PET-MAD-S 1.6 (machine-learned potential) run on monoclinic TaMo5N6 (space group #12), -2.4% strain applied along the [010] axis finished: V/N = 10.0 Å³ per atom
r2SCAN run on tetragonal PbH2GeO4 (space group #122), at p = 6 GPa finished: V/N = 11.0 Å³ per atom
PBE run on orthorhombic K3RbF4 (space group #65) finished: V/N = 20.8 Å³ per atom
PBEsol run on monoclinic Ta2TiC3 (space group #12), -1.5% strain applied along the [100] axis finished: V/N = 10.5 Å³ per atom
PBEsol run on monoclinic Li3V3NbO8 (space group #12), -3% isotropic strain within the (001) plane finished: V/N = 9.1 Å³ per atom
r²SCAN+rVV10 run on WMoO6 (space group P21/m) finished: V/N = 12.3 Å³ per atom
PBE+U run on trigonal HgZnS2 (space group #156) finished: V/N = 23.5 Å³ per atom
LDA run on delta-molybdenum mononitride (space group #186), -2% isotropic strain within the (0001) plane finished: V/N = 9.5 Å³ per atom [experiment: unstrained MoN (P63mc): volume 10.01 Å³/atom (diffraction)]
PBEsol run on tetragonal ScBiFe2O6 (space group #123) finished: V/N = 10.4 Å³ per atom
PBE+D3(BJ) run on trigonal Mo2S2SeTe (space group #156), +1.2% isotropic strain within the (0001) plane finished: V/N = 19.7 Å³ per atom
TPSS run on cubic gallium(III) antimonide finished: V/N = 29.4 Å³ per atom
PET-OMat-S (machine-learned potential) run on cubic Fe3AlGe (space group #221) finished: V/N = 16.4 Å³ per atom